Simulation summary

[r2SCAN meta-GGA] Li3BiO4 (P42/mnm): modulus of elasticity in shear = 60.7 GPa, E-modulus = 149 GPa, Poisson ratio = 0.23, mass per unit volume = 6.08 g/cm³, B = 88.6 GPa, universal anisotropy index A^U = 1.5
[r²SCAN+rVV10] La4N2S3 (C2/m): modulus of elasticity in shear = 31.3 GPa, E-modulus = 80.2 GPa, Poisson ratio = 0.28, mass per unit volume = 5.04 g/cm³, B = 51.8 GPa, universal anisotropy index A^U = 2.0
[r²SCAN+U] ScAlCr2O6 (R3): modulus of elasticity in shear = 117 GPa, E-modulus = 299 GPa, Poisson ratio = 0.28, mass per unit volume = 4.56 g/cm³, B = 226 GPa, universal anisotropy index A^U = 0.09
[r2SCAN meta-GGA] Ba2NdAlO5 (P21): modulus of elasticity in shear = 40.7 GPa, E-modulus = 102 GPa, Poisson ratio = 0.25, mass per unit volume = 5.78 g/cm³, B = 65.4 GPa, universal anisotropy index A^U = 0.57
[r²SCAN+rVV10] BaLaAuS3 (Cmcm): modulus of elasticity in shear = 24.8 GPa, E-modulus = 64.7 GPa, Poisson ratio = 0.30, mass per unit volume = 6.16 g/cm³, B = 54.4 GPa, universal anisotropy index A^U = 1.6
[r2SCAN meta-GGA] TiMnGa4 (P4/mmm): modulus of elasticity in shear = 58.0 GPa, E-modulus = 143 GPa, Poisson ratio = 0.24, mass per unit volume = 6.10 g/cm³, B = 89.0 GPa, universal anisotropy index A^U = 2.5
[r²SCAN+rVV10] Cu2GeSiTe4 (Fmm2): modulus of elasticity in shear = 17.8 GPa, E-modulus = 47.1 GPa, Poisson ratio = 0.32, mass per unit volume = 5.66 g/cm³, B = 39.8 GPa, universal anisotropy index A^U = 1.1
[r2SCAN meta-GGA] Ag2Al5 (C2/m): modulus of elasticity in shear = 40.7 GPa, E-modulus = 107 GPa, Poisson ratio = 0.32, mass per unit volume = 5.11 g/cm³, B = 98.2 GPa, universal anisotropy index A^U = 0.73
[r2SCAN meta-GGA] HfPdAg (P4/nmm): modulus of elasticity in shear = 58.4 GPa, E-modulus = 155 GPa, Poisson ratio = 0.33, mass per unit volume = 12.3 g/cm³, B = 148 GPa, universal anisotropy index A^U = 1.6
[r2SCAN meta-GGA] Ba2Zn2As2O (P63/mmc): modulus of elasticity in shear = 36.7 GPa, E-modulus = 91.2 GPa, Poisson ratio = 0.24, mass per unit volume = 5.82 g/cm³, B = 58.6 GPa, universal anisotropy index A^U = 0.17
[r2SCAN meta-GGA] ScRhIrIn (F-43m): modulus of elasticity in shear = 82.0 GPa, E-modulus = 213 GPa, Poisson ratio = 0.30, mass per unit volume = 11.5 g/cm³, B = 179 GPa, universal anisotropy index A^U = 0.37
[r²SCAN+rVV10] C30H24N4 (P-1): modulus of elasticity in shear = 4.8 GPa, E-modulus = 12.4 GPa, Poisson ratio = 0.31, mass per unit volume = 1.37 g/cm³, B = 10.4 GPa, universal anisotropy index A^U = 3.7
[r²SCAN+rVV10] C6H6CuN2O4 (C2/c): modulus of elasticity in shear = 13.8 GPa, E-modulus = 36.3 GPa, Poisson ratio = 0.31, mass per unit volume = 2.15 g/cm³, B = 28.6 GPa, universal anisotropy index A^U = 3.3
[r2SCAN meta-GGA] Ti4IrN2 (Cmcm): modulus of elasticity in shear = 133 GPa, E-modulus = 335 GPa, Poisson ratio = 0.26, mass per unit volume = 7.90 g/cm³, B = 232 GPa, universal anisotropy index A^U = 0.14
[r²SCAN+rVV10] NaClO2·3H2O (P-1): modulus of elasticity in shear = 8.5 GPa, E-modulus = 22.2 GPa, Poisson ratio = 0.30, mass per unit volume = 1.85 g/cm³, B = 16.0 GPa, universal anisotropy index A^U = 1.1
[r2SCAN meta-GGA] YMgAu2Ga2 (P-3m1): modulus of elasticity in shear = 38.0 GPa, E-modulus = 100 GPa, Poisson ratio = 0.32, mass per unit volume = 9.30 g/cm³, B = 87.4 GPa, universal anisotropy index A^U = 0.44
[r2SCAN meta-GGA] Zr4SnC2Sb (P-6m2): modulus of elasticity in shear = 66.6 GPa, E-modulus = 172 GPa, Poisson ratio = 0.29, mass per unit volume = 7.24 g/cm³, B = 139 GPa, universal anisotropy index A^U = 0.64
[r2SCAN meta-GGA] Ca3Zn2Ga (P-3m1): modulus of elasticity in shear = 26.3 GPa, E-modulus = 64.4 GPa, Poisson ratio = 0.22, mass per unit volume = 3.65 g/cm³, B = 39.0 GPa, universal anisotropy index A^U = 1.2
[r2SCAN meta-GGA] LaPtAlGe (Cmcm): modulus of elasticity in shear = 34.9 GPa, E-modulus = 94.1 GPa, Poisson ratio = 0.35, mass per unit volume = 8.53 g/cm³, B = 104 GPa, universal anisotropy index A^U = 0.49
[r2SCAN meta-GGA] pyrite-type nickel disulfide (Pa-3): modulus of elasticity in shear = 70.0 GPa, E-modulus = 168 GPa, Poisson ratio = 0.20, mass per unit volume = 4.42 g/cm³, B = 93.8 GPa, universal anisotropy index A^U = 0.00 [experiment: density = 4.45 g/cm³ (pycnometry), bulk modulus = 109 GPa (vaesite, linear P-V fit to 4 GPa, static compression)]
[r2SCAN meta-GGA] HfTaC2 (P4/mmm): modulus of elasticity in shear = 221 GPa, E-modulus = 531 GPa, Poisson ratio = 0.20, mass per unit volume = 13.6 g/cm³, B = 293 GPa, universal anisotropy index A^U = 0.07 [experiment: HfTaC2 (alloy, Fm-3m): Young's modulus = 523.8 GPa; Ta0.5Hf0.5C (alloy, rock salt, Fm-3m): density = 13.6 g/cm³ (X-ray diffraction)]
[r²SCAN+rVV10] Rb2AuBi (Cmcm): modulus of elasticity in shear = 6.0 GPa, E-modulus = 16.1 GPa, Poisson ratio = 0.34, mass per unit volume = 6.28 g/cm³, B = 15.6 GPa, universal anisotropy index A^U = 3.7
[r2SCAN meta-GGA] EuPdIn2 (Cmcm): modulus of elasticity in shear = 27.4 GPa, E-modulus = 71.8 GPa, Poisson ratio = 0.31, mass per unit volume = 8.59 g/cm³, B = 61.8 GPa, universal anisotropy index A^U = 0.80
[r2SCAN meta-GGA] ZrRhPt (P63/mmc): modulus of elasticity in shear = 46.8 GPa, E-modulus = 131 GPa, Poisson ratio = 0.40, mass per unit volume = 13 g/cm³, B = 210 GPa, universal anisotropy index A^U = 2.0
[r2SCAN meta-GGA] rhombohedral Dy2Zn17: modulus of elasticity in shear = 64.1 GPa, E-modulus = 157 GPa, Poisson ratio = 0.23, mass per unit volume = 8.16 g/cm³, B = 96.6 GPa, universal anisotropy index A^U = 0.03
[r²SCAN+U] InCr2VO6 (R3): modulus of elasticity in shear = 94.0 GPa, E-modulus = 246 GPa, Poisson ratio = 0.31, mass per unit volume = 5.77 g/cm³, B = 212 GPa, universal anisotropy index A^U = 0.10
[r2SCAN meta-GGA] Ta3Mo (Immm): modulus of elasticity in shear = 72.8 GPa, E-modulus = 197 GPa, Poisson ratio = 0.35, mass per unit volume = 15.3 g/cm³, B = 218 GPa, universal anisotropy index A^U = 0.37
[r2SCAN meta-GGA] HfPd5Ag2 (I4/mmm): modulus of elasticity in shear = 58.2 GPa, E-modulus = 156 GPa, Poisson ratio = 0.34, mass per unit volume = 12.1 g/cm³, B = 158 GPa, universal anisotropy index A^U = 0.71
[r²SCAN+rVV10] C11H6AgNO4 (P-1): modulus of elasticity in shear = 8.4 GPa, E-modulus = 22.3 GPa, Poisson ratio = 0.33, mass per unit volume = 2.38 g/cm³, B = 17.5 GPa, universal anisotropy index A^U = 4.3
[r²SCAN+rVV10] PdTeI2 (P-1): modulus of elasticity in shear = 10.8 GPa, E-modulus = 27.5 GPa, Poisson ratio = 0.28, mass per unit volume = 6.47 g/cm³, B = 17.0 GPa, universal anisotropy index A^U = 3.9
[r2SCAN meta-GGA] ZnInON (Pmc21): modulus of elasticity in shear = 45.2 GPa, E-modulus = 122 GPa, Poisson ratio = 0.35, mass per unit volume = 6.38 g/cm³, B = 135 GPa, universal anisotropy index A^U = 0.12
[r2SCAN meta-GGA] Ca2Pt3 (Cmce): modulus of elasticity in shear = 37.6 GPa, E-modulus = 100 GPa, Poisson ratio = 0.33, mass per unit volume = 10.5 g/cm³, B = 99.6 GPa, universal anisotropy index A^U = 0.91